Calculated properties

Formula & Space group & System & experiment & Functional & Remark & Result \\
\hline
La4AsTe3 & R-3m & (10-10) face, thickness t = 5.1 Å & - & HSE06 & doubtful: it includes the strain energy of another functional's geometry & surface energy 0.71 J/m2 \\
Sr2Ca2SbBiO & I4mm & As substituting for Bi, 1 in 5 & - & HSE06 & - & substitution energy -0.54 eV \\
CsNiI3 & P6_3/mmc & (10-10) face, thickness t = 6.8 Å & bulk CsNiI3 (P63/mmc): optical gap 1.47 eV (powder, diffuse reflectance) & HSEsol & not the ground state & calculated band gap 2.45 eV \\
TiNi6Zn & P4/mmm & Fe at the Ni position (site 2 of 2), 1 in every 24 substituted & - & r²SCAN & - & lattice constant a 5.039 Å; lattice constant c 3.548 Å; mean distance from the doped site to its 12 nearest neighbours 2.528 Å; change in volume per atom 0.589 % \\